DFT results

Ti₂CGe MAX phase was studied in SCAN, where its DOS near EF (about ±0.2 eV) equals 0.391 states/eV per atom.
Within HSE06@PBE, hexagonal GeSi₄C₇ (P6̄) is found to have a theoretical direct band gap of 0.789 eV.
Within GGA-PBE, trigonal Ti₂HfCN₂ (P3m1) (ε_biax = +2% in the (0001) plane) is found to have a DOS near EF (about ±0.2 eV) of 0.368 states/eV per atom, an energy difference ΔE with respect to the unstrained lattice of 12.77 meV atom⁻¹ and an average in-plane stress (tensile positive) of 9.734 GPa.
scrutinyite-type stannic oxide (-1.5% [100] uniaxial strain) was studied in PET-OMat-S (machine-learned potential), where its energy difference ΔE with respect to the unstrained lattice equals 1.167 meV atom⁻¹ and its uniaxial stress (+ tensile, − compressive) equals -1.986 GPa.
As measured, SiO2 (P3221) has a volume of 12.56 Å³/atom (diffraction). alpha-quartz silicon dioxide was studied in LDA, where its volume per atom equals 12.2 Å³ per atom.
monoclinic Ge₄N₄OS (Cm) was studied in PBE+D2, where its mh* (harmonic average over directions) equals 2.166 m0.
In the lab, Al0.5In0.5N (alloy, wurtzite, P63mc) shows an optical gap of 2.56 eV (film, sputtered on sapphire, degenerate n-type 10^20-10^21 cm-3, Burstein-Moss shifted). hexagonal InAlN₂ (P6̄m2) was studied in LDA, where its theoretical E_gap equals 0.89 eV.
triclinic Mg₂Zn₂Si₄P₃N₅ (P1) (-1% [100] uniaxial strain) was studied in GGA-PBE, where its a-axis length equals 5.306 Å, its unit-cell parameter b equals 6.012 Å, its lattice constant c equals 6.923 Å, its density equals 3.420 g/cm^3, its avg. NN distance rNN equals 1.942 Å and its shortest P–X distance (X in the first shell) equals 2.219 Å.
Within WC, CuO (Fm-3m) is found to have a DOS near EF (about ±0.4 eV) of 0.719 states/eV per atom.
Within CHGNet 0.3.0 (machine-learned potential), Pb2SSe (P4/nmm) (-0.8% uniaxial strain along [001]) is found to have a volume per atom of 28.8 Å³ per atom.
When CuAlO2 (R-3m) is measured, the highest zone-centre phonon is 767 cm⁻¹ (delafossite, powder, Raman spectroscopy). Within GGA-PBE, delafossite CuAlO2 (R-3m) (remark: without LO-TO splitting) is found to have a highest Γ-point phonon frequency of 731 cm⁻¹.
As measured, unstrained TiO2 (I41/amd) has a volume of 11.37 Å³/atom (298 K, diffraction). anatase titania (+2% [110] uniaxial strain) was studied in GFN1-xTB (tight binding), where its volume per atom equals 10.2 Å³ per atom.